[r2SCAN+U] GeVF4 (Pmn21): net spin moment = 0.50 μB/atom
[r²SCAN] cubic PuSn3 (Pm-3m): net spin moment = 0.00 μB/atom
[r²SCAN] tetragonal FeCo3Ir4 (I4/mmm): net spin moment = 0.00 μB/atom
[r²SCAN] K3Li2ZnF8 (C2/m): net spin moment = 0.00 μB/atom
[r2SCAN+U] monoclinic BiMnO3 (bismuth manganite) (C2/c): net spin moment = 0.80 μB/atom; vs observed: saturation moment per atom = 0.72 μB (monoclinic distorted perovskite, ceramic, 5 K, magnetometry)
[r²SCAN] stannite CFTS: net spin moment = 0.00 μB/atom
[r²SCAN] trigonal Cs2LiCuF6 (P-3m1): net spin moment = 0.20 μB/atom
[r²SCAN] Gd2Mo2C3 (C2/m): net spin moment = 0.00 μB/atom
[r2SCAN+rVV10] orthorhombic ZrIBr2 (Ama2): net spin moment = 0.00 μB/atom
[r²SCAN] tetragonal CrRh12Ir3 (P4/mmm): net spin moment = 0.11 μB/atom
[r2SCAN+rVV10] tetragonal CaCe2Se4 (I-42d): net spin moment = 0.00 μB/atom
[r²SCAN] orthorhombic VCrIrPt (Pmmm): net spin moment = 0.38 μB/atom